DFT results

crystal; symmetry; system; experiment; method; remark; result
Pd3BrCl5; P-1; -; -; r2SCAN+rVV10; -; theoretical band-gap energy 0.76 eV
Co2P (dicobalt phosphide); Pnma; -; volume 10.92 Å³/atom (diffraction); r²SCAN; -; mean atomic volume 10.6 Å³/atom
BiSnBr2; P-3m1; -; -; HSE; -; theoretical band-gap energy 0.37 eV
Li8GdAg; C2/m; -; -; r²SCAN; -; formation energy -0.02 eV atom⁻¹
Li3TaO4 (lithium orthotantalate); P2/c; -; -; r²SCAN; -; "crystallographic density Dx 5.92 g/cm^3; cohesive energy Ec 5.71 eV atom⁻¹"
orthorhombic potassium perchlorate; -; -; -; diffusion Monte Carlo on cohesion (with LDA's fixed nodes, against r2SCAN); -; DMC correction to the cohesive energy -0.22 eV atom⁻¹
La2Ni8P; Amm2; -; -; r²SCAN; the magnetic order is undecided; "maximum atomic magnetic moment μ_max 0.33 μB; saturation magnetization 0.00 T; absolute value of the spin polarization at EF 0.0 %; energy of the lowest non-ferromagnetic order relative to the ferromagnetic state -1 meV per magnetic atom"
Na2CoCl4 (sodium tetrachlorocobaltate); Pnma; -; -; r2SCAN+rVV10; -; "crystallographic density Dx 2.42 g/cm^3; E_hull (compound itself excluded from the hull) 20 meV atom⁻¹; cohesive energy Ec 3.45 eV atom⁻¹"
Y2ScGe2; Pnma; -; -; r²SCAN; -; "maximum atomic magnetic moment μ_max 0.21 μB; saturation magnetization 0.00 T; absolute value of the spin polarization at EF 0.0 %; energy of the lowest non-ferromagnetic order relative to the ferromagnetic state -6 meV per magnetic atom"
K3CoO2; P42/mnm; -; -; GGA-PBE; -; formation energy -1.05 eV atom⁻¹
WC-type zirconium monosulfide; P-6m2; spin-paired calculation; -; r²SCAN; -; formation energy -1.86 eV atom⁻¹
Cs3CuCoO5; C2/m; -; -; GGA-PBEsol; -; crystallographic density Dx 4.37 g/cm^3
UOsAl; Cmcm; -; -; r²SCAN; -; "maximum atomic magnetic moment μ_max 1.70 μB; saturation magnetization 0.38 T; absolute value of the spin polarization at EF 35 %; energy of the lowest non-ferromagnetic order relative to the ferromagnetic state 23.6 meV per magnetic atom"
MnCr2Se3S; Cm; -; -; r²SCAN; -; "maximum atomic magnetic moment μ_max 4.20 μB; saturation magnetization 0.00 T; energy of the lowest non-ferromagnetic order relative to the ferromagnetic state -20 meV per magnetic atom"
ZrTa2B4; Immm; -; -; GGA-PBE; -; "crystallographic density Dx 10.83 g/cm^3; E_hull (compound itself excluded from the hull) 22 meV atom⁻¹; cohesive energy Ec 7.67 eV atom⁻¹; electronic DOS g(EF) 0.15 per eV per atom"
YCr6Ge6; P6/mmm; -; -; GGA-PBE; -; mean atomic volume 14.4 Å³/atom
Th2Te2BrCl3; Cm; -; -; HSE; -; theoretical smallest direct band-gap energy Eg,dir 2.04 eV
Na5Cu3O6; C2; -; -; r²SCAN; -; magnetization M 0.00 μB/atom
CsRbCr2Cl6; P21; -; -; r2SCAN+rVV10; -; formation energy -1.84 eV atom⁻¹
RbSi3BO8; P1; -; -; the learned potential PET-MAD, at its own relaxed structure and not DFT's; -; "V0 (MLIP-relaxed structure) 14.10 Å³/atom; formation energy ΔEf with structures relaxed and evaluated by a machine-learned interatomic potential -2.867 eV atom⁻¹; formation energy with respect to competing phases, with relaxations and energies from the same ML interatomic potential 24 meV atom⁻¹"
BaSrTi2O6; C2221; -; -; r²SCAN; -; formation energy -3.36 eV atom⁻¹
Mn2Tl15S3; R-3m; -; -; the learned potential PET-OMATPES, at its own relaxed structure and not DFT's; -; "V0 (MLIP-relaxed structure) 27.59 Å³/atom; formation energy ΔEf with structures relaxed and evaluated by a machine-learned interatomic potential -0.263 eV atom⁻¹; formation energy with respect to competing phases, with relaxations and energies from the same ML interatomic potential 18 meV atom⁻¹"
Li2Ni3RuO8; C2/m; -; -; r2SCAN+U; -; "crystallographic density Dx 5.00 g/cm^3; E_hull (compound itself excluded from the hull) 12 meV atom⁻¹"
PbMgCdO4; Cmc21; -; -; r²SCAN; -; mean atomic volume 12.1 Å³/atom